First-principles data

When the (11-20) Al5P3AsSb surface [R3m] (film 6.0 angstroms in thickness) is calculated with PBEsol, the ionization energy is 5.0 eV. When a (001) slab of strontium selenate (SrSeO4) [I4_1/a] (film 12.1 angstroms in thickness) is calculated with HLE17, the ionization energy is 9.0 eV. We ran r2SCAN on the (010) Ga6P5Sb surface [Cm] (film 5.9 angstroms in thickness) and found that its ionization energy is 5.0 eV. When a sheet of GaSBr [Pmn21] (3 layers) is calculated with LDA, the ionization energy is 6.3 eV. When the (100) Cs2TiClBr5 surface [I4mm] (film 7.5 angstroms in thickness) is calculated with HISS+SOC, the ionization energy is 7.5 eV. When the (110) surface of Na3BrI2 [I4/mmm] (9.4 Å film) is calculated with WC, the ionization energy is 6.1 eV. We ran mBEEF on the (010) surface of CoPTe [P21/c] (14.4 Å film) and found that its ionization energy is 4.9 eV. We ran r2SCAN on the (110) surface of SrCaMgAsSb [Cmc21] (8.7 Å film) and found that its ionization energy is 3.2 eV. Experiment gives AgCl (Fm-3m) an ionisation energy of 6 eV (photoemission threshold). When the (11-20) surface of AgCl [R3m] (6.3 Å film) is calculated with rev-vdW-DF2, the ionization energy is 6.6 eV. As measured, GeS (orthorhombic layered, Pnma) has an ionisation energy of 5.74 eV (XPS). We ran HSE06 on a 2D slab of germanium monosulfide (GeS) [P3m1] (2 monolayers) (remark: doubtful) and found that its ionization energy is 6.8 eV. When the (100) RhAsTe surface [Pca2_1] (film 9.2 angstroms in thickness) is calculated with r2SCAN, the ionization energy is 4.9 eV. When the (11-20) surface of MgPbSnSe3 [P3m1] (6.2 Å film) is calculated with PBEsol, the ionization energy is 4.5 eV. When the (10-10) surface of RbTlI2 [R-3m] (4.3 Å film) is calculated with PBEsol, the ionization energy is 5.3 eV. We ran r2SCAN on the (11-20) GeHfO3 surface [R3m] (film 11.5 angstroms in thickness) and found that its ionization energy is 5.9 eV. When a (110) slab of Bi3SbS6 (~8 Å thick, indexed on the ordered crystal's axes, outermost S replaced by O) is calculated with HSE06, the ionization energy is 5.3 eV. When a 2D slab of germanium phosphide (GeP) [R-3m] (3 monolayers) is calculated with HSE06+D3(BJ), the ionization energy is 5.3 eV.